DFT results

DFT (PBE) gives Fe₃CoNi₈ (P2/m) a unit-cell parameter a of 5.026 Å, a unit cell dimension b of 3.525 Å, a cell parameter along the c axis of 7.906 Å, a ρ of 8.664 g/cm3, a mean distance to the closest neighbouring atom of 2.490 Å and a β angle of the conventional unit cell of 107.8 degrees.
DFT (PBE) gives TbNiGe₃ (Cmmm) a unit-cell parameter a of 4.100 Å, a unit cell dimension b of 21.73 Å and a cell parameter along the c axis of 4.107 Å.
DFT (PBE) gives Pt₄CuAl₁₀ (I4/mmm) a unit-cell parameter a of 4.174 Å, a cell parameter along the c axis of 29.71 Å, a ρ of 7.146 g/cm3, a mean distance to the closest neighbouring atom of 2.556 Å, a minimum first-shell distance around Pt of 2.564 Å and a longest Pt–X distance (X = first-shell neighbor) of 2.574 Å.
DFT (PBE) gives Zn₂HfSnO₆ (R3) (under uniaxial strain of -1% in the [0001] direction) a unit-cell parameter a of 5.351 Å, a cell parameter along the c axis of 14.23 Å, a ρ of 7.397 g/cm3, a mean distance to the closest neighbouring atom of 2.017 Å, a minimum first-shell distance around Zn of 1.994 Å and a longest Zn–X distance (X = first-shell neighbor) of 2.016 Å.
r2SCAN meta-GGA predicts that NaH2N (I-4) (at 2 GPa) has a unit-cell parameter a of 5.665 Å, a cell parameter along the c axis of 10.88 Å, a ρ of 1.484 g/cm3, a mean distance to the closest neighbouring atom of 1.365 Å and a mean distance between the Na site and its first-shell neighbors of 2.568 Å. Measurements on NaH2N (Fddd) at ambient pressure find a density of 1.39 g/cm³ (298 K).
rev-vdW-DF2 gives an isolated sheet of SnSc₂Se₄ a unit-cell parameter a of 3.859 Å, a mean distance to the closest neighbouring atom of 2.678 Å and a z_max − z_min of the atomic positions of 10.88 Å.
DFT (PBEsol) predicts that cadmium germanium phosphide (R3m) (-1.5% equibiaxial strain in (0001)) has a unit-cell parameter a of 3.951 Å, a cell parameter along the c axis of 19.85 Å, a ρ of 4.587 g/cm3, a mean distance to the closest neighbouring atom of 2.351 Å, a minimum first-shell distance around Ge of 2.248 Å and a longest Ge–X distance (X = first-shell neighbor) of 2.459 Å. Experiment gives unstrained CdGeP2 (chalcopyrite, I-42d) a density of 4.48 g/cm³.
PBE+D3(BJ) predicts that antimony selenoiodide (Pnma) (-1.2% equibiaxial strain in (100)) has a unit-cell parameter a of 8.701 Å, a unit cell dimension b of 4.058 Å, a cell parameter along the c axis of 10.28 Å, a ρ of 5.997 g/cm3, a mean distance to the closest neighbouring atom of 2.817 Å and a minimum first-shell distance around Sb of 2.654 Å. As measured, SbSeI (Pnma) has a = 8.708, b = 4.131, c = 10.422 Å (on the paper's own axes). As measured, unstrained SbSeI (Pnma) has a density of 5.88 g/cm³ (298 K, X-ray).